{"compound": "RbBrCl2", "space_group": "R-3m, #166", "method": "DFT (LDA)", "lowest optical phonon frequency at Γ (imaginary shown as negative) [cm-1]": 66.58}
{"compound": "KDyTe2", "space_group": "R-3m, #166", "method": "SevenNet-l3i5 (machine-learned potential)", "lowest optical phonon frequency at Γ (imaginary shown as negative) [cm-1]": 72.36}
{"compound": "Sr2CdO3", "space_group": "I4/mmm, #139", "method": "MACE-MPA-0 (machine-learned potential)", "single-crystal elastic constant C44 [GPa]": 54.30, "polycrystalline Poisson's ratio ν (Hill average)": 0.236, "longitudinal sound velocity vl (polycrystalline) [km s⁻¹]": 5.323, "polycrystalline transverse sound velocity [km s⁻¹]": 3.128, "Debye characteristic temperature from elastic data [K]": 407.3}
{"compound": "Pb2Sn2Se3Te", "space_group": "Pmmm, #47", "method": "r2SCAN+rVV10", "formation enthalpy [eV atom⁻¹]": -0.50}
{"compound": "K3La3S3Te2Se", "space_group": "Cm", "method": "DFT (PBEsol)", "static εr": 13.1}
{"compound": "Ba2CdH6", "space_group": "P-3m1, #164", "method": "hybrid DFT (HSE06)", "theoretical direct band gap [eV]": 2.448}
{"compound": "Ag2ZnSiSe2S2", "space_group": "C2, #5", "method": "DFT (LDA)", "conduction-band effective mass [mₑ]": 0.14}
{"compound": "PbGe5SiC", "space_group": "Pmm2, #25", "method": "DFT (PBEsol)", "formation enthalpy [eV atom⁻¹]": 0.37}
{"compound": "Cs2Pb2STe2", "space_group": "C2/m", "method": "DFT (LDA)", "hole effective mass (harmonic mean over directions) [mₑ]": 1.303}
{"compound": "MgO2", "space_group": "Pa-3", "method": "RS-DDH", "theoretical band gap [eV]": 8.18, "observed": "MgO2 (Pa-3): optical gap = 4.41 eV (nanostructure, UV-Vis absorption)"}
{"compound": "Mg2Zn3SSe4", "space_group": "R3m, #160", "system": "+1.6% (10-10) biaxial strain", "method": "r2SCAN+D3(BJ)", "elastic strain energy [meV/atom]": 3.829, "⟨σ∥⟩ (tension positive) [GPa]": 1.647}
{"compound": "BeAl2Te4", "space_group": "I-4", "method": "DFT (PBEsol)", "single-crystal elastic constant C13 [GPa]": 26.37, "single-crystal elastic constant C33 [GPa]": 58.18, "single-crystal elastic constant C44 [GPa]": 30.97, "polycrystalline Poisson's ratio ν (Hill average)": 0.238, "longitudinal sound velocity vl (polycrystalline) [km s⁻¹]": 3.824, "polycrystalline transverse sound velocity [km s⁻¹]": 2.242}